First-principles data

Experiment gives MgSe (F-43m) a band gap of 4.05 eV (zinc blende, 300 K). Calculations on zinc blende MgSe with LDA yield a computed direct band gap of 2.382 eV.

Calculations on Al<sub>5</sub>P<sub>4</sub>As (space group R3m) (fixed Ga<sub>5</sub>P<sub>4</sub>As cell) with LDA yield a computed direct band gap of 2.246 eV.

With B1WC, we obtain for Ba<sub>3</sub>In<sub>2</sub>O<sub>5</sub>Se (space group P4/mmm) a computed direct band gap of 1.351 eV.

Calculations on Rb4OBrI (space group I4mm) with r2SCAN yield a computed direct band gap of 1.122 eV.

With HSEsol, we obtain for MgCd<sub>3</sub>SeTe<sub>3</sub> (space group P3m1) (uniaxial strain ε = +1.5% along [11-20]) a computed direct band gap of 1.322 eV, an elastic strain energy of 0.918 meV/atom and a stress along the uniaxial loading direction (positive for tension) of 0.605 GPa.

With rSCAN, we obtain for TlRbSe (space group F-43m) a computed direct band gap of 1.732 eV.

Measurements on unstrained Bi4O7 (P-1) find a band gap of 1.82 eV (powder, UV-vis diffuse reflectance). With PBEsol, we obtain for Bi<sub>4</sub>O<sub>7</sub> (space group P-1) (+1.5% (100) biaxial strain) a computed direct band gap of 1.229 eV.

With HISS+SOC, we obtain for Al<sub>2</sub>BAs<sub>2</sub>Sb (space group Imm2) (fixed Ga<sub>2</sub>BAs<sub>2</sub>Sb cell) a computed direct band gap of 2.320 eV.